Calculated properties

trigonal MgGeNBi (P3m1, #156) by DFT-PBE => cell volume per atom 22.4 Å^3/atom
NaNi3GeSi (Imm2) by DFT-PBE => cell volume per atom 14.3 Å^3/atom
CsCl-type IrAl, at 1.5 GPa by DFT-r2SCAN => cell volume per atom 13.3 Å^3/atom
CoGeO3 (C2/c), spins ferromagnetic by DFT-PBEsol => cell volume per atom 10.9 Å^3/atom [expt.: CoGeO3 (C2/c): volume 11.11 Å³/atom (diffraction)]
stannite-type Cu2CdSnSe4 by CHGNet 0.3.0+D3(BJ) (machine-learned potential) => cell volume per atom 24.3 Å^3/atom [expt.: volume 24.26 Å³/atom (diffraction)]
cubic CrSi (F-43m, #216) by MACE-MPA-0 (machine-learned potential) => cell volume per atom 20.3 Å^3/atom [expt.: CrSi (P213): volume 12.33 Å³/atom (diffraction)]
cubic ordered Sc0.25In0.75N (Pm-3m, #221), -4.5% equibiaxial strain in (001) by SCAN => cell volume per atom 11.7 Å^3/atom
cubic PtNiSi (F-43m, #216) by DFT-r2SCAN => cell volume per atom 13.9 Å^3/atom